formula, space group, case, theory, mean atomic volume [A^3/atom], experiment
tetragonal Se1 Ti1 Y1, "P4/nmm, no. 129", -, PBEsol, 22, -
gamma′-Pt₃Al, -, -0.75% uniaxial strain along [111], MEAM (force field), 14, -
cubic calcium difluoride (CaF₂), "Fm3̄m, no. 225", -, WC, 13, volume = 13.59 Å³/atom (diffraction)
orthorhombic Cd4 Pb1 Se5, "Imm2, no. 44", -, HSE06, 31, -